Calculated properties

compound  space group  method  remark  ΔHf [eV/atom]  experiment
vanadium ruthenium silicide (VRuSi)  No. 216  LDA  -  -0.25  -
Hf2Cd intermetallic  No. 139  PET-OMAD-S (machine-learned potential)  -  -0.11  -
NbRu2Ir intermetallic  No. 123  LDA  -  -0.33  -
CrB-type NbB  No. 63  r²SCAN  -  -0.85  -
lithium indium oxide (LiInO2)  No. 141  MACE-MPA-0 (machine-learned potential)  -  -1.85  -
yttrium lutetium cobalt boride (YLuCo6B4)  No. 191  GGA-PBEsol  -  -0.58  -
wurtzite ZnS  -  PBE+D3(BJ)  -  -0.86  ZnS (phase not stated): formation enthalpy = -205.98 kJ/mol (298.15 K)
Mg2ZnO3  P-3m1  GGA-PBE  doubtful: it includes the strain energy of another functional's geometry  -2.14  -
Sc3Rh2Au intermetallic  No. 164  BLYP  doubtful: it includes the strain energy of another functional's geometry  -0.97  -
epsilon-TiH2  No. 139  GGA-PBE  -  -0.49  formation enthalpy = -144 kJ/mol (the most negative of five values that differ by 15%)
sodium tantalum phosphide (NaTaP2)  No. 166  GGA-PBEsol  -  -0.52  -
MgRu2 intermetallic  No. 227  MACE-MPA-0 (machine-learned potential)  -  0.17  -
HfSiSe4  No. 141  r²SCAN  -  -0.85  -
ThCr2Si2-type LaPd2As2  -  GGA-PBEsol  -  -0.94  -
ordered Sc0.5In0.5N  No. 123  GGA-PBEsol  -  -0.91  -
ordered Sr0.5Ca0.5Ga4  No. 65  GGA-PBE  -  -0.38  -
CaSiF6  No. 225  LDA  -  -3.81  CaSiF6 (tetragonal): formation enthalpy = -2824 kJ/mol (298.15 K)
ordered Hf0.25Zr0.75N  No. 187  r²SCAN  -  -1.89  -
ScAg2Al intermetallic  No. 225  GGA-PBEsol  -  -0.37  -
titanium ruthenium nickel silicide (TiRuNiSi2)  No. 119  LAK  doubtful: it includes the strain energy of another functional's geometry  -0.53  -
cubic perovskite CsCaBr3  No. 221  PET-OMat-S (machine-learned potential)  -  -2.12  -
CdSeO3  No. 167  MACE-MPA-0 (machine-learned potential)  -  -0.71  CdSeO3 (phase not stated): formation enthalpy = -137.5 kcal/mol (298 K)
TaWMoRh intermetallic  No. 216  GGA-PBEsol  -  -0.04  -
zinc-blende BP  -  r²SCAN  -  -0.49  formation enthalpy = -29 kcal/mol, or -0.629 eV/atom (cubic, 295 K, from violet phosphorus)